Computed values

1. monoclinic Sc6Ga3YN10 (Pm): TPSS (remark: doubtful: it includes the strain energy of another functional's geometry) enthalpy of formation -1.34 eV/atom
2. tetragonal HfCdAs2O8 (I-4m2): GGA-PBEsol enthalpy of formation -1.86 eV/atom
3. D024 Ni3Ti, (0001) surface plane, 10.4 Å film: GGA-PBE mean NN distance 2.483 angstrom, extent of the slab's atomic coordinates along the surface normal 8.268 angstrom, shortest interatomic distance 2.456 angstrom
4. rhombohedral Cu3InO2 (R-3m), (0001) surface plane, 13.0 Å film: GGA-PBEsol VBM depth below vacuum 4.30 eV
5. rhombohedral Zr3Te2S (R32): B3LYP computed gap between the highest occupied and lowest unoccupied levels 0.000 eV
6. trigonal Ga4Te3Se (P3m1), point defect Cd_{Ga} (site 3 of 4), 6.25% Cd: DFT-LDA computed widest band gap in the vicinity of the Fermi level 0.288 eV, computed gap between the highest occupied and lowest unoccupied levels 0.000 eV
7. monoclinic Ni3Pt2Co (C2/m), (100) surface plane, 6.4 Å film: GGA-PBE E_vac − EF 5.14 eV
8. rock-salt CdO, (001) surface plane, 14.1 Å film: GGA-PBEsol (remark: doubtful) E_vac − EF 4.94 eV
9. rock-salt PbTe, point defect V_{Pb}[0], 32-atom cell, Te-rich: GGA-PBE (remark: doubtful: it includes the strain energy of another functional's geometry) formation energy 1.15 eV
10. rock-salt AgCl, (001) surface plane, 11.2 Å film: GGA-PBEsol specific surface energy 0.25 J m-2
11. orthorhombic Al2Zn (Immm), (001) surface plane, 8.5 Å film: DFT-LDA average DOS within approximately ±0.2 eV of the Fermi level 0.358 states/eV per atom
12. L21 FeCo2Ge, (110) surface plane, 6.0 Å film: MACE-MPA-0 (machine-learned potential) specific surface energy 1.69 J m-2
13. tetragonal PbHgNa2Li4 (P4/mmm): GGA-PBEsol average DOS within approximately ±0.4 eV of the Fermi level 0.401 states/eV per atom
14. orthorhombic Sn2CuAu (Pnnm), (100) surface plane, 10.5 Å film: PBE+D3 specific surface energy 1.27 J m-2
15. orthorhombic VWS4 (Amm2), point defect S_{W}[0], under -3% of biaxial strain in the (10-10) plane, 24-atom cell, from the pure elements: SevenNet-0 (machine-learned potential) (remark: doubtful: it includes the strain energy of another functional's geometry) formation energy 5.19 eV
16. tetragonal Cu2Pt (I4/mmm), point defect V_{Pt}[0], 27-atom cell, Pt-rich: GGA-PBEsol formation energy 1.75 eV
17. triclinic TlCsO (P-1): r²SCAN volume 28.6 A^3/atom
18. monoclinic AlScN2 (C2/m), (010) surface plane, 4.5 Å film: revPBE conduction band minimum below the vacuum level 3.03 eV
19. LuAl3O6 (R3), Ge substituting for Al (site 1 of 3), 1 in 12: PET-OMat-S (machine-learned potential) substitution energy 5.06 eV
20. Ta2O5 (Cmmm): GGA-PBE computed Eg (direct) 2.719 eV [experimental value: Ta2O5 (Amm2): band gap 4.0 eV (powder, diffuse reflectance)]
21. Li3Co2VO6 (C2/m): GGA-PBEsol lattice constant a 14.73 angstrom, lattice constant b 2.831 angstrom, cell length c 4.978 angstrom
22. NbCrC2, (11-20) film, about 7 Å thick (on the ordered crystal's own axes), with Hf for the outermost Cr: GGA-PBE (remark: doubtful) average DOS within approximately ±0.2 eV of the Fermi level 0.559 states/eV per atom
23. monoclinic TaTiSi4 (C2/m): GGA-PBE shortest interatomic distance 2.381 angstrom
24. orthorhombic Si2N2O (Cmc21), (010) surface plane, 11.0 Å film: GGA-PBEsol computed Eg (direct) 3.254 eV
25. monoclinic NiZrHfP (P21/m), (010) surface plane, 3.6 Å film: GGA-PBEsol E_vac − EF 3.64 eV
26. tetragonal HfSiO4 (I-4m2), (100) surface plane, 7.5 Å film: HSE06@PBE computed Eg (direct) 5.354 eV
27. monoclinic ZrSe2 (P21/c), (100) surface plane, 6.4 Å film: GGA-PBEsol (remark: doubtful: the gap is so narrow that the bands may be crossed or inverted) computed E_gap 0.02 eV [experimental value: bulk ZrSe2 (1T, P-3m1): band gap 1.2 eV]
28. orthorhombic ZnMg5O6 (Cmmm), (010) surface plane, 19.0 Å film: DFT-LDA (remark: doubtful: it includes the strain energy of another functional's geometry) specific surface energy 1.30 J m-2
29. hexagonal Pt2Si3 (P63/mmc), (0001) surface plane, 6.0 Å film: GGA-PBE E_vac − EF 4.25 eV
30. orthorhombic MoW2S8O (Cmmm): PET-OMAD-S (machine-learned potential) bulk modulus B0 79 GPa
31. monoclinic LiRbF2 (C2/c), (001) surface plane, 11.6 Å film: GGA-PBE (remark: doubtful) computed Eg (direct) 5.679 eV
32. tetragonal AlCo2Ti (P4/mmm), (110) surface plane, 6.2 Å film: GGA-PBEsol (remark: doubtful) average DOS within approximately ±0.2 eV of the Fermi level 0.590 states/eV per atom